zinc-blende ZnSe (space group F-43m) by r²SCAN+D4 => atomic volume 22.5 Å³/atom; vs expt.: volume = 22.76 Å³/atom (diffraction)
In2NSb (space group P-4m2, #115) by r2SCAN meta-GGA => atomic volume 24.0 Å³/atom
cubic barium titanate, (001) biaxial strain, ε = -1.6% by PET-MAD-S 1.6 (machine-learned potential) => atomic volume 12.5 Å³/atom; vs expt.: unstrained BaTiO3 (Pm-3m): volume = 12.87 Å³/atom (diffraction)
GeSi3 (space group C2/m, #12), under 3 GPa by GFN1-xTB (tight binding) => atomic volume 21.8 Å³/atom
Cu-Co-Ni-Sn compound Cu4CoNiSn2 (space group Amm2, #38), uniaxial strain ε = -2.4% along [001] by SevenNet-l3i5 (machine-learned potential) => atomic volume 13.6 Å³/atom
Cs2Te3 (space group Cmc21) by r2SCAN meta-GGA => atomic volume 47.1 Å³/atom
WTiO4 (space group Cmmm), +1.6% uniaxial strain along [010] by CHGNet 0.3.0 (machine-learned potential) (remark: doubtful: it relaxed to a cell whose proportions differ from the given one's by over 8%) => atomic volume 11.7 Å³/atom
cubic BaZrO3 (space group Pm-3m), -3% biaxial strain in the (001) plane by DFT (PBE) => atomic volume 14.6 Å³/atom; vs expt.: unstrained BaZrO3 (Pm-3m): volume = 14.73 Å³/atom (diffraction)